formula, space group, observed, method, result
B3 F3 H3 N3, R-3c, -, r2SCAN+rVV10, calculated lowest direct bandgap 5.95 eV
Bi1 K1 O12 P4, P2_1, -, HSE06 hybrid DFT, calculated lowest direct bandgap 6.65 eV; calculated band gap with SOC 5.27 eV; calculated minimum direct band gap with spin-orbit coupling 5.32 eV
Rb2BaPaS4 (rubidium barium protactinium sulfide), P2/m, -, r2SCAN+rVV10, calculated lowest direct bandgap 0.72 eV; calculated band gap with SOC 0.48 eV
MgZrIrIn intermetallic, F-43m, -, HSE06 hybrid DFT, calculated lowest direct bandgap 1.82 eV; calculated band gap with SOC 1.11 eV; calculated minimum direct band gap with spin-orbit coupling 1.77 eV
alpha-NaVO3, -, "band gap 3.1 eV (powder, 295 K, diffuse reflectance)", r2SCAN meta-GGA, calculated lowest direct bandgap 3.64 eV
C13H18N8, P-1, -, HSE06 hybrid DFT, calculated lowest direct bandgap 4.15 eV; calculated band gap with SOC 4.05 eV
La2PdO4, Cmce, -, HSE06 hybrid DFT, calculated lowest direct bandgap 1.42 eV; calculated band gap with SOC 1.34 eV
Sr4Al6WO16, I-43m, -, GW (G₀W₀@r2SCAN), calculated lowest direct bandgap 6.62 eV; Z(VBM) 0.80; quasi-particle pole strength at the conduction band bottom 0.87; calculated band gap with SOC 6.62 eV; calculated minimum direct band gap with spin-orbit coupling 6.62 eV
Br4 Ge2 Hg1, Cm, -, HSE06 hybrid DFT, calculated lowest direct bandgap 2.38 eV; calculated band gap with SOC 2.27 eV; calculated minimum direct band gap with spin-orbit coupling 2.32 eV
Tl2SrNpBr8, P2/m, -, r2SCAN+rVV10, calculated lowest direct bandgap 1.23 eV
Ba2CrS3, Pnma, -, HSE06 hybrid DFT, calculated lowest direct bandgap 1.66 eV
Y2FePuO8 (yttrium iron plutonium oxide), Cmmm, -, HSE06 hybrid DFT, calculated lowest direct bandgap 2.72 eV
LaGdZn2Sb2O2, P4mm, -, HSE06 hybrid DFT, calculated lowest direct bandgap 0.78 eV
Al2 Mg1 N4 Si1, I-42m, -, HSE06 hybrid DFT, calculated lowest direct bandgap 4.69 eV; calculated band gap with SOC 4.48 eV
Au1 O1 Se1 Y1, Cmme, -, HSE06 hybrid DFT, calculated lowest direct bandgap 1.28 eV; calculated band gap with SOC 1.03 eV; calculated minimum direct band gap with spin-orbit coupling 1.03 eV
Cs2RbCuF6, Fm-3m, -, HSE06 hybrid DFT, calculated lowest direct bandgap 4.33 eV
C6H12O4S, P2_1, -, HSE06 hybrid DFT, calculated lowest direct bandgap 5.57 eV; calculated band gap with SOC 5.31 eV
CuPtO3 (copper platinum oxide), Cmmm, -, HSE06 hybrid DFT, calculated lowest direct bandgap 2.24 eV
Cs3FeCl5 (cesium iron chloride), I4/mcm, -, HSE06 hybrid DFT, calculated lowest direct bandgap 3.63 eV
Cs1 H1 Na1 P1, P3m1, -, HSE06 hybrid DFT, calculated lowest direct bandgap 2.15 eV; calculated band gap with SOC 1.99 eV
Al1 C1 Cl4 Cu1 O1, P-1, -, HSE06 hybrid DFT, calculated lowest direct bandgap 5.51 eV; calculated band gap with SOC 5.49 eV
Cs2WO4 (cesium tungsten oxide), Pnma, -, HSE06 hybrid DFT, calculated lowest direct bandgap 6.40 eV; calculated band gap with SOC 6.40 eV; calculated minimum direct band gap with spin-orbit coupling 6.40 eV
Rb2NaPbF6 (rubidium sodium lead fluoride), I4/m, -, HSE06 hybrid DFT, calculated lowest direct bandgap 1.54 eV; calculated band gap with SOC 1.28 eV
Bi2Sn2Se5 (bismuth tin selenide), P-3m1, -, HSE06 hybrid DFT, calculated lowest direct bandgap 0.59 eV; calculated band gap with SOC 0.13 eV; calculated minimum direct band gap with spin-orbit coupling 0.23 eV